DFT results

- GaAl3N4 (P63mc): HSE06 calculated smallest direct gap 4.80 eV [expt.: Al0.75Ga0.25N (alloy, wurtzite, P63mc): band gap 5.25 eV (film, 300 K, deep-UV photoluminescence)]
- TlInSe2 (thallium indium selenide) (I-42d): HSE06 calculated smallest direct gap 2.65 eV [expt.: TlInSe2 (TlSe type, I4/mcm): smallest direct gap 1.36 eV (single crystal, forbidden direct transition, extrapolated to zero pressure, optical absorption)]
- CsAuTe (Pmma): r2SCAN calculated smallest direct gap 1.46 eV, calculated E_gap with SO coupling 1.35 eV
- Y2MgGeO6 (P21/c): HSE06 calculated smallest direct gap 6.68 eV, calculated E_gap with SO coupling 6.67 eV
- Ga2Al4Sb3As3 (P-4m2): r²SCAN+rVV10 calculated smallest direct gap 0.87 eV
- AcKS2 (R-3m): HSE06 calculated smallest direct gap 3.95 eV, calculated E_gap with SO coupling 3.72 eV
- Y4Al2O9 (P21/c): HSE06 calculated smallest direct gap 6.08 eV
- TlBaCaY(C2O4)4·8H2O (C2): HSE06 calculated smallest direct gap 4.60 eV, calculated E_gap with SO coupling 4.57 eV
- chalcopyrite zinc germanium dinitride: HSE06 calculated smallest direct gap 3.00 eV, calculated E_gap with SO coupling 3.00 eV [expt.: ZnGeN2 (Pna21): band gap 3.2 eV (powder, diffuse reflectance at room temperature), band gap 3.4 eV (direct)]
- AsBaGaNaSbSr2Te2 (P21/c): HSE06 calculated smallest direct gap 1.65 eV, calculated E_gap with SO coupling 1.49 eV
- Gd2O3 (gadolinium(III) oxide) (R-3m): HSE06 calculated smallest direct gap 4.74 eV [expt.: Gd2O3 (C2/m): optical gap 5.1 eV (roughly, at an unstated temperature, by electron energy-loss spectroscopy, on a thinned polycrystal)]
- Ag2MoO4 (Fd-3m): HSEsol calculated smallest direct gap 3.52 eV, calculated E_gap with SO coupling 3.43 eV, crystal density 6.34 g/cm³ [expt.: optical gap 3.38 eV (the highest of five samples, the lowest being 3.30 eV, at an unstated temperature, by diffuse reflectance, on a powder), density 6.18 g/cm³ (cubic, 298 K)]
- N-wollastonite (NO2SiY) (C2/c): HSE06 calculated smallest direct gap 5.71 eV
- O12V2W3 (Pbcn): HSE06 calculated smallest direct gap 2.53 eV
- Be2MgSeTe2 (P3m1): HSE06 calculated smallest direct gap 2.79 eV, calculated E_gap with SO coupling 2.45 eV
- BeSe4Zn3 (P-43m): HSE06 calculated smallest direct gap 2.99 eV, calculated E_gap with SO coupling 2.85 eV